Calculated properties

According to DFT-LDA, HfZrSi4C6 (Cm) has a calculated electronic band gap of 0.40 eV.

At the AM05 level, Pt$_2$AgGa$_2$ (#164) shows a calculated electronic band gap of 0.00 eV.

According to mBJ, zinc(II) selenide (ZnSe) (#160) (+1% (0001) biaxial strain) has a calculated electronic band gap of 2.66 eV. In experiments on unstrained ZnSe (cubic, F-43m), the band gap is 2.6 eV.

According to evGW0@PBEsol, indium(III) oxide (In$_2$O$_3$) (#60) (under uniaxial strain of +1.5% in the [010] direction, other dimensions fixed) has a calculated electronic band gap of 1.75 eV. In the lab, unstrained In2O3 (Ia-3) shows an optical gap of 3.7 eV (roughly, the onset of strong absorption, above a weak onset, at an unstated temperature).

At the MN12-SX level, OsGaTl (#107) shows a calculated electronic band gap of 0.00 eV.

At the HSE12 level, C15 TiCr$_2$ (shear strain of +1.12% between the [001] and [110] directions) shows a calculated electronic band gap of 0.00 eV.

At the HSE12s level, Ti$_2$NiAg (#123) shows a calculated electronic band gap of 0.00 eV.

According to HLE17, Pb$_3$Sn$_2$S$_4$Se (#160) (+1.6% (0001) biaxial strain) has a calculated electronic band gap of 0.74 eV.

According to evGW0@r2SCAN, tetragonal barium tungstate (-2% (001) biaxial strain) has a calculated electronic band gap of 7.39 eV.

At the DSH+SOC level, HfZr$_2$N$_4$ (#8) shows a calculated electronic band gap of 1.92 eV.

According to r²SCAN, KNa2BiO4 (I-42m) has a calculated electronic band gap of 2.06 eV.

According to HSE12, Ba$_2$TaO$_4$ (#139) (at p = 2 GPa) has a calculated electronic band gap of 0.00 eV.

According to GGA-PBEsol, SrSnF$_6$ (#149) (shear strain of +5.4% between the [11$\bar{2}$0] and [1$\bar{1}$00] directions) has a calculated electronic band gap of 5.58 eV.

At the DFT-LDA level, K$_2$Mg$_2$Si$_2$O$_7$ (#162) shows a calculated electronic band gap of 5.13 eV.

According to r²SCAN, Nb$_2$Pd (#140) (biaxially strained by -2.4% in the (001) plane, cell otherwise fixed) has a calculated electronic band gap of 0.00 eV.

According to r2SCAN50, Ga$_4$P$_3$As (#215) (at the lattice parameters of Ga$_4$P$_3$Sb) has a calculated electronic band gap of 3.97 eV. Experiment gives GaP0.75As0.25 (alloy, F-43m) a band gap of 2.12 eV (300 K, indirect, single-crystal epitaxial film, optical measurement).

At the r²SCAN level, zircon-type hafnium orthosilicate (biaxially strained by +2% in the (110) plane, cell otherwise fixed) shows a calculated electronic band gap of 5.75 eV. When unstrained HfSiO4 (amorphous) is measured, the band gap is 6.0 eV.

According to r²SCAN, Zr$_4$PtAu (#123) has a calculated electronic band gap of 0.00 eV.

At the GGA-PBEsol level, Tl$_3$TeBr (#12) shows a calculated electronic band gap of 0.38 eV.

According to HSE, Sn2GeSi2 (R-3m) (+1.6% biaxial strain in the (0001) plane, other dimensions held) (remark: doubtful) has a calculated electronic band gap of 0.29 eV.

According to r²SCAN, BaPtGa (#187) has a calculated electronic band gap of 0.00 eV.

At the GGA-PBEsol level, ScRh2Si2 (I4/mmm) (on the lattice of ScCu2Si2) shows a calculated electronic band gap of 0.00 eV.

At the WC level, Ca$_3$MgO (#221) (at the lattice parameters of Ba$_3$MgO) shows a calculated electronic band gap of 0.00 eV.

According to TASK, Sc$_2$ZnSnO$_6$ (#146) (under uniaxial strain of +2% in the [0001] direction, other dimensions fixed) has a calculated electronic band gap of 4.65 eV.

According to GW (G₀W₀@HSE06), Pb$_5$S$_2$Se$_3$ (#139) (+3% (001) biaxial strain) has a calculated electronic band gap of 0.91 eV.

According to HSE, Gd3ZrO (P-4m2) (-1.5% uniaxial strain along [001]) has a calculated electronic band gap of 0.00 eV.

According to HSE, CGe$_5$Si$_2$ (#156) has a calculated electronic band gap of 0.00 eV.

According to GGA-PBEsol, HfGeO4 (I41/a) has a calculated electronic band gap of 4.22 eV.

At the r²SCAN level, Fe3Zn (Pm-3m) shows a calculated electronic band gap of 0.00 eV.

According to HSE, LuTaN$_2$O (#26) has a calculated electronic band gap of 2.54 eV.

At the HSE level, Ti$_5$Si (#65) shows a calculated electronic band gap of 0.00 eV.

According to B3LYP, Cu2HgSnTe4 (I-42m, #121) has a calculated electronic band gap of 0.62 eV.